DFT results

B2 CuPd [Pm-3m]
functional: PBE
volume: 13.7 Å³ per atom
measured: volume = 13.34 Å³/atom (diffraction)